Formula & Space group & System & expt. & Theory & Remark & Result \\
\hline
rhombohedral Au2K6Se3S & R3 & - & - & DFT-r2SCAN & - & highest Γ-point phonon frequency of the simulation cell 330.5 cm⁻¹; ΔH_mix relative to K3AuSe2 (R-3c) and K3AuS2 (R-3c) 1.258 meV/atom \\
hexagonal SnMoS2Se2 & P-6m2 & - & - & DFT (LDA) & - & density of electronic states g(E) within roughly 0.2 eV on either side of the Fermi level 0.343 states/eV per atom \\
rhombohedral Au3Ti & R-3m & - & - & DFT-PBEsol & - & total magnetic moment per atom 0.42 μB per atom \\
NiAlSb & F-43m & - & - & RPA@r2SCAN & - & E_form -0.35 eV per atom \\
monoclinic NbBaP2O8 & C2/m & - & - & DFT-PBEsol & - & E_form -2.62 eV per atom \\
Al7P4As2Sb & R3m & - & - & DFT-HSE06 & doubtful: it includes the strain energy of another functional's geometry & E_form -0.60 eV per atom \\
trigonal Ga3InP3Sb & P3m1 & - & - & DFT-HSE06 & - & theoretical minimum direct band gap 0.327 eV; mh* (harmonic average over directions) 0.190 m0; modulus of rigidity (Hill average) 42.32 GPa; polycrystalline Young's modulus (Hill) 105.9 GPa; single-crystal elastic constant C11 130.2 GPa; single-crystal elastic constant C12 44.25 GPa \\
orthorhombic Pb5S3Se2 & Immm & - & - & MACE-MPA-0 (machine-learned potential) & - & lowest zone-center optical phonon frequency (negative if imaginary) -28.46 cm⁻¹ \\
SiPt & Pm-3m & - & SiPt (Pnma): volume = 14.95 Å³/atom (diffraction) & DFT-r2SCAN & - & volume per atom 14.2 Å^3/atom \\
Zr4PdAu & P4/mmm & - & - & optB88-vdW & - & density of electronic states g(E) within roughly 0.2 eV on either side of the Fermi level 0.569 states/eV per atom \\
hexagonal Au2Cr & P63/mmc & - & - & DFT (LDA) & not the ground state; doubtful & volume per atom 14.9 Å^3/atom \\
orthorhombic AuNa2KSe2 & Pnnm & - & - & r2SCAN50+SOC & - & volume per atom 26.7 Å^3/atom \\
TiAl3-type InPd3 & I4/mmm & (110) plane strained biaxially by -1% & - & DFT-r2SCAN & - & lowest zone-center optical phonon frequency (negative if imaginary) 134.7 cm⁻¹ \\
CdI2-type hafnium(IV) selenide & - & - & - & r2SCAN+rVV10 & - & volume per atom 25.2 Å^3/atom \\
tetragonal IrV & I41/amd & - & IrV (P4/mmm): volume = 14.00 Å³/atom (diffraction) & DFT (LDA) & - & volume per atom 13.2 Å^3/atom \\
monoclinic AlGaInN3 & Cm & (010) plane strained biaxially by -0.8% & - & DFT-HSE06 & - & theoretical minimum direct band gap 2.551 eV \\